Calculated properties

Task: estimate the hybrid DFT (HSE06) result for KAgTa2Si4O14 (space group P21).
Answer: computed band gap 5.2 eV

Task: estimate the r2SCAN, from the optical spectrum result for Fe6SiB2 (space group Immm).
Answer: plasma energy of the free electrons 3.40 eV

Q: What does DFT (r2SCAN) give for cubic CdGd2O4 (space group Fd-3m)?
A: The shear modulus is 48 GPa and the Young's modulus is 127 GPa.

Task: estimate the DFT (r2SCAN) result for orthorhombic ZrIn2S4 (space group Imma).
Answer: formation energy -1.0 eV/atom

Task: estimate the ensemble Monte Carlo (on r2SCAN's valleys corrected by HSE06) result for rhombohedral GaInSe3 (space group R3m) (bands: hse06, direction: fastest, kelvin: 300, field: 100, length: 50).
Answer: mean velocity of electrons over their first 50 nm at 100 kV/cm 3.57 10⁷ cm/s and electron mobility along the field by Monte Carlo 910 cm²/(V s)

Task: estimate the DFT (r2SCAN) result for the (111) cubic PdLa surface (space group Pm-3m).
Answer: work function 2.7 eV

Task: estimate the DFT (r2SCAN) result for cubic Al12Zn12ScLi4 (space group I-43m).
Answer: density 4.40 g/cm³, energy above competing phases 12 meV/atom, cohesive energy 2.60 eV/atom and states at Fermi level 0.28 per eV per atom

Task: estimate the r2SCAN+U result for monoclinic NiCuO2 (space group C2/m).
Answer: shear modulus 71 GPa and Young's modulus 188 GPa

Task: estimate the DFT (r2SCAN) result for trigonal SnICl (space group P3m1).
Answer: net magnetic moment 0.0 μB/atom

Q: What does isotropic Eliashberg theory in r2SCAN give for Zr7TaN8 (space group Fm-3m)?
A: The superconducting temperature by isotropic Eliashberg theory is 17.5 K.

Q: What does DFT (r2SCAN) give for monoclinic ZnMgSi2N4 (space group P2_1)?
A: The bulk modulus is 200 GPa.

Task: estimate the r2SCAN+rVV10 result for trigonal TiAgNaSe3 (space group P-31m).
Answer: density 4.96 g/cm³, energy above competing phases 47 meV/atom and cohesive energy 3.87 eV/atom

Q: What does r2SCAN+rVV10 give for hexagonal SnZr6Te2 (space group P-62m) (NSP calculation)?
A: The volume is 23 Å³/atom.

Q: What does r2SCAN+rVV10 give for the (10-12) trigonal Cd2MgAs2 surface (space group P-3m1)?
A: The surface energy is 0.7 J/m2.

Task: estimate the DFT (r2SCAN) result for hexagonal V2GeC (space group P6_3/mmc).
Answer: volume 12 Å³/atom

Q: What does GW (G0W0@r2SCAN) give for tetragonal SiP (space group I4/m)?
A: The computed band gap is 1.8 eV.
When SiP (Cmc21) is measured, the band gap is 1.71 eV.

Q: What does PBE0 give for trigonal NbZrAcO6 (space group P312) (remark: without LO-TO splitting)?
A: The highest zone-center phonon frequency is 736 cm-1.

Task: estimate the DFT (r2SCAN) result for Y3ZrO6 (space group R-3).
Answer: net magnetic moment 0.0 μB/atom

Task: estimate the hybrid DFT (HSE06) result for rhombohedral Cd3Cu9GeSb3S13 (space group R3).
Answer: net magnetic moment 0.0 μB/atom

Q: What does full matrix elements in PBEsol, on HSE06's bands give for tetragonal HoLiS2 (space group P-42_1m)?
A: The electron mobility from full matrix elements is 47 cm²/(V s).

Q: What does r2SCAN, intrinsic part, bands filled at 300 K give for hexagonal CuPt2 (space group P6_3/mmc)?
A: The spin Hall conductivity in r2SCAN is 1284 ħ/e S/cm and the spin Hall conductivity in r2SCAN with the spin along its own flow is 279 ħ/e S/cm.

Task: estimate the r2SCAN, with independent particles result for monoclinic MnB4 (space group P2_1/c) (gap: HSE06, wavelength: 365, period: 100, width: 30, height: 150).
Answer: film's refractive index n at 365 nm 3.40 and film's extinction coefficient k at 365 nm 2.43

Task: estimate the r2SCAN+rVV10 result for rhombohedral Mo16S31 (space group R3m) (gap: HSE06, wavelength: 589, thickness: 500).
Answer: computed Kane energy of the transition across the least direct gap 0.19 eV

Q: What does strained cells' levels (r2SCAN, without spin-orbit coupling) give for tetragonal BeCu2GeTe4 (space group I-4)?
A: The electrons' deformation potential is 3.9 eV.